LiCuMnS<sub>2</sub> in P2/m / DFT (r2SCAN) / cell volume per atom 16 Å³/atom
cubic perovskite BaRuO<sub>3</sub>, spin polarisation off / DFT (r2SCAN) / cell volume per atom 13 Å³/atom; vs measured: BaRuO3 (R-3m): volume = 13.78 Å³/atom (diffraction)
Li4SiO4 in Cmcm / DFT (PBE) / cell volume per atom 9 Å³/atom
alpha-PtO<sub>2</sub> in P-3m1 / DFT (r2SCAN) / cell volume per atom 12 Å³/atom
KLu(SeO<sub>4</sub>)<sub>2</sub> in R-3 / DFT (r2SCAN) / cell volume per atom 15 Å³/atom
MgO in F-43m / DFT (r2SCAN) / cell volume per atom 12 Å³/atom; vs measured: MgO (Fm-3m): volume = 9.33 Å³/atom (298 K, diffraction)
LiU<sub>3</sub>Sb<sub>5</sub> in P6<sub>3</sub>/mcm / r²SCAN+rVV10 / cell volume per atom 25 Å³/atom
W<sub>6</sub>Ni<sub>3</sub>Si<sub>4</sub> in C2/m / DFT (r2SCAN) / cell volume per atom 13 Å³/atom
Sr4Mn3O9 in Imm2 / r²SCAN+U / cell volume per atom 13 Å³/atom
PbO in Cmcm / rev-vdW-DF2 / cell volume per atom 24 Å³/atom; vs measured: PbO (P4/nmm): volume = 19.67 Å³/atom (182 K, diffraction)
BaAu<sub>2</sub>F<sub>8</sub> in I422 / DFT (r2SCAN) / cell volume per atom 18 Å³/atom; vs measured: BaAu2F8 (I-4): volume = 16.55 Å³/atom (diffraction)
TaSF<sub>2</sub> in P4/mmm / DFT (PBE) / cell volume per atom 20 Å³/atom